Calculated properties

Experimentally, HgSe (F-43m) has an ionisation energy of 5.8 eV (photoelectric threshold). At the r2SCAN+rVV10 level, the (10$\bar{1}$0) facet of cinnabar-type mercuric selenide (6.2-Å-thick slab) shows an ionization energy of 5.74 eV.
According to PBE, hafnium diboride [Cmmm] has a DOS within ~0.4 eV of E$_{F}$ of 0.093 states/eV per atom, a directionally averaged bare plasma frequency of 4.689 eV and a bulk resistivity × MFP, directional mean of 21.78 10⁻¹⁶ Ω m².
At the PBE level, the (110) facet of indium disilicate [C2/m] (15.7-Å-thick slab) shows an ionization energy of 7.24 eV.
According to PBEsol, HgMgS$_{2}$ [P3m1] has an electron effective mass of 0.11 m_e.
At the LDA level, a sheet of SnO shows an E$_{vac}$ − E$_{CBM}$ of 2.75 eV.
According to PBE+D3(BJ), zirconium ditelluride [P$\bar{3}$m1] has a DOS within ~0.2 eV of E$_{F}$ of 0.339 states/eV per atom and a ⟨v$_{F}$⟩ of 5.327 10⁵ m/s.
At the LDA level, a freestanding sheet of Ge$_{2}$C$_{3}$ [R3m] (1 layer thick) shows a DOS within ~0.2 eV of E$_{F}$ of 0.127 states/eV per atom.
According to PBEsol, the (100) facet of monoclinic GaAlO$_{3}$ (11.9-Å-thick slab) has an E$_{vac}$ − E$_{CBM}$ of 4.15 eV.
According to r2SCAN, a neutral Li vacancy in NaLiTa2O6 [R3] (40-atom cell, from the pure elements) (remark: doubtful: it includes the strain energy of another functional's geometry) has a formation energy of 5.21 eV.
At the SevenNet-0 (machine-learned potential) level, the (101) surface of Pb4SiGe [P4/mmm] (16.6 Å film) shows a γ$_{surf}$ of 0.25 J/m2.
According to LDA, tellurium at the chlorine position in rock-salt cesium chloride (1 out of 16) has a total spin magnetic moment of the cell of 1 Bohr magnetons and a highest spin magnetic moment among all atomic sites of 0.949 Bohr magnetons.
At the PBE level, the (110) facet of nickel disilicide [Fm$\bar{3}$m] (11.4-Å-thick slab) shows a DOS within ~0.2 eV of E$_{F}$ of 0.260 states/eV per atom.
At the r2SCAN level, the (110) surface of Cs2PdF6 [Fm-3m] (9.5 Å film) shows an E$_{vac}$ − E$_{CBM}$ of 5.03 eV.
At the PBEsol level, the (11$\bar{2}$0) facet of rhombohedral molybdenum diboride (7.5-Å-thick slab) shows a mean nearest-neighbour distance of 1.895 Å, a vertical distance between the film's topmost and bottommost nuclei of 6.155 Å and a closest atom–atom distance of 1.667 Å.
According to r2SCAN, orthorhombic ruthenium diboride has a DOS within ~0.4 eV of E$_{F}$ of 0.229 states/eV per atom.
At the PBE level, the (001) surface of rock-salt LaP [Fm-3m] (18.1 Å film) (remark: doubtful) shows a DOS within ~0.2 eV of E$_{F}$ of 0.060 states/eV per atom.
Experiment gives ZrO2 (phase not stated) a band gap of 5.8 eV (gate oxide). At the MS2 level, rutile-type zirconium oxide shows a calculated VBM–CBM gap of 3.89 eV.
At the PBEsol level, the (0001) facet of Li$_{3}$Ga$_{2}$ [R$\bar{3}$m] (9.2-Å-thick slab) shows a mean nearest-neighbour distance of 2.585 Å, a vertical distance between the film's topmost and bottommost nuclei of 7.807 Å and a closest atom–atom distance of 2.480 Å.
According to SCAN, antifluorite lithium sulphide [Fm$\bar{3}$m] has a calculated maximum bandgap in the neighbourhood of the Fermi energy of 3.878 eV and a calculated E$_{gap}$ (HOMO-LUMO) of 3.878 eV.
At the PET-OMat-S (machine-learned potential) level, Si$_{4}$Ge$_{3}$C [P$\bar{4}$3m] shows a polycrystalline transverse sound velocity of 3.625 km/s and a θ$_{D}$ from the mean sound velocity of 454.4 K.
According to PBE, FeCoB$_{2}$ [Pmn2$_{1}$] has a magnetic moment of 0.28 μB per atom.
Measurements on Ga2O3 (C2/m) find a smallest direct gap of 4.9 eV (β, ARPES). According to GLLB-SC, beta-gallia [C2/m] has a calculated minimum direct band gap of 4.555 eV.
According to PBEsol, KAgAlF$_{5}$ [Pmmm] has a crystallographic density D$_{x}$ of 3.742 g/cm3, a mean nearest-neighbour distance of 2.035 Å, a length of lattice vector a of 3.647 Å, a b-axis length of 5.501 Å, a c-axis length of 5.949 Å and a mean interatomic distance between potassium and its 10 nearest neighbouring atoms of 2.835 Å.
At the GLLB-SC level, a freestanding sheet of SnGeSSe [Pmc2$_{1}$] (1 layer thick) shows a calculated VBM–CBM gap of 1.91 eV.
Measurements on MoN (phase not stated) find a work function of 5.33 eV (capacitor top electrode material). At the LDA level, the (101) facet of molybdenum mononitride [I4/mmm] (11.0-Å-thick slab) shows a vacuum work function of 4.78 eV.
According to PBE+D3, the (11$\bar{2}$0) facet of zinc germanium nitride [R3m] (8.0-Å-thick slab) has an E$_{vac}$ − E$_{CBM}$ of 4.87 eV.
At the BLYP level, the (111) facet of iridium (4.5-Å-thick slab) shows a DOS within ~0.2 eV of E$_{F}$ of 1.499 states/eV per atom.
When MoTe2 (P63/mmc) is measured, the smallest direct gap is 1.06 eV (roughly, as the A exciton's energy, at an unstated temperature, by spectroscopic ellipsometry, on exfoliated multilayer flakes). At the HSE03 level, a freestanding sheet of α-molybdenum ditelluride (number of layers: 3) shows a calculated minimum direct band gap of 1.319 eV.
At the PBE level, the (11-20) surface of In2AlP3 [P3m1] (8.2 Å film) shows a γ$_{surf}$ of 0.62 J/m2.
According to SCAN, Ga4Al2P3SbAs2 [Cm] has a calculated VBM–CBM gap of 0.88 eV.
At the rev-vdW-DF2 level, a neutral Ge vacancy (next to 3 Se and 3 Te) in SnGe2SeTe2 [P3m1] (24-atom cell) shows an avg. 1NN radial relaxation around the defect (+ outward, − inward) of -0.008 Å and a largest atomic shift in the host crystal of 0.505 Å.
At the rSCAN level, a neutral missing aluminum atom (site 1 of 5) in InAl$_{5}$P$_{6}$ [P3m1] (cell size N$_{atoms}$ = 48) (remark: doubtful: the moment doesn't fit the electron count, so bands are partly filled on this k-mesh) shows a total spin magnetic moment of the cell of 1.444 Bohr magnetons and a highest spin magnetic moment among all atomic sites of 0.190 Bohr magnetons.